Simulation summary

According to r2SCAN, monoclinic NaScAs$_2$O$_7$ (space group C2) (+1% biaxial strain in the (001) plane) has a strain energy of 0.898 meV atom⁻¹ and an average of the two in-plane principal stresses (tension taken as positive) of 1.278 GPa.
At the r2SCAN level, InS (space group Pnnm) (-1.5% uniaxial strain along [100]) shows a volume of 24.6 Å3/atom. In the lab, unstrained InS (Pnnm) shows a volume of 23.29 Å³/atom (diffraction).
At the r2SCAN level, tetragonal BaCoGa$_6$ (space group P4/mmm) (at 5 GPa) shows a lattice parameter along the a axis of 4.224 Å, a c of 8.069 Å, a crystallographic density D$_x$ of 7.090 g cm⁻³, a mean nearest-neighbour (NN) spacing of 2.575 Å, a minimum distance from Co to its nearest neighbors of 2.463 Å and a longest center-to-vertex distance in the Co coordination polyhedron of 2.463 Å.
At the HSE06 level, hexagonal Ti$_3$ZrBi$_2$P$_2$ (space group P$\bar{6}$m2) (at 2.5 GPa) shows a calculated energy band gap of 0.00 eV.